First-principles data

DFT-PBE run on orthorhombic nickel germanide [Pnma, #62], +0.8% equibiaxial strain in (001) finished: maximum first-shell bond length around nickel = 2.814 Å, perpendicular strain ε_⊥ along the (001) normal = -0.853 %
DFT-r2SCAN run on Sr2MnNiO5 [Ima2] finished: net magnetic moment μ = 0.56 Bohr magnetons per atom
RPBE run on tetragonal TiPbO₂Te [P4mm, #99] (remark: doubtful: the gap is so narrow that the bands may be inverted) finished: harmonic mean of the directional hole effective masses = 0.480 m₀
DFT (LDA) run on vacancy-ordered double perovskite cesium hexachlorostannate finished: bulk modulus = 21 GPa
GFN1-xTB (tight binding) run on molybdenum disulfide, nanosheet, uniaxial strain of +3% parallel to the shortest primitive vector, no Poisson relaxation finished: lowest ω_opt(Γ) (< 0 if imaginary) = 231.4 cm-1
SevenNet-l3i5 (machine-learned potential) run on cubic Ca₂KRbF₆ [Fm-3m, #225] finished: isotropic aggregate V_P = 5.291 km s⁻¹, polycrystalline shear wave velocity = 3.019 km s⁻¹, elastic-constant Debye temperature T_D = 379.5 K
PBEsol+D3(BJ) run on cubic CsSnCl3 [Pm-3m] finished: average volume per atom = 32.6 Å3/atom; vs experiment: volume = 33.35 Å³/atom (diffraction)
DFT-PBE run on orthorhombic Ga₂SeS [Pmn2₁, #31] finished: volumetric mass density = 4.087 g/cm3, mean nearest-neighbour distance = 2.417 Å, lattice parameter along the a axis = 3.793 Å, cell length b = 9.279 Å, lattice constant c = 5.784 Å, mean bond length between the Ga site and its 4 nearest neighbours = 2.438 Å
DFT-r2SCAN run on pyrite-type platinum diantimonide (remark: doubtful) finished: density of states within about 0.4 eV of the Fermi energy = 0.127 states/eV per atom
DFT-PBE run on hexagonal Rh₂Nb [P6₄22, #181], 4.5 GPa finished: density of states within about 0.2 eV of the Fermi energy = 0.904 states/eV per atom
DFT-r2SCAN run on rhombohedral Zr₃Hf₄N₇ [R-3m, #166] finished: E_form = -2.00 eV atom⁻¹
Buckingham (force field) run on anatase TiO2 [I41/amd] finished: total energy with respect to the C2/m structure = -53.23 meV per atom
MACE-MPA-0 (machine-learned potential) run on tetragonal SnHfO₄ [P-4m2, #115] (remark: without LO-TO splitting) finished: highest Γ-point phonon frequency = 669 cm-1
DFT-PBEsol run on rhombohedral InScN₂ [R-3m, #166], -1.5% uniaxial strain parallel to [0001] finished: lattice parameter along the a axis = 3.259 Å, lattice constant c = 15.32 Å, volumetric mass density = 6.640 g/cm3, mean nearest-neighbour distance = 2.255 Å, minimum first-shell distance around Sc = 2.236 Å, maximum first-shell bond length around scandium = 2.236 Å
DFT-PBE run on tetragonal ZrTiSr₂O₆ [P4/mmm, #123], 4 GPa finished: calculated min. direct gap = 2.572 eV
GFN1-xTB (tight binding) run on CGe2Si5 [R3m] finished: average volume per atom = 19.7 Å3/atom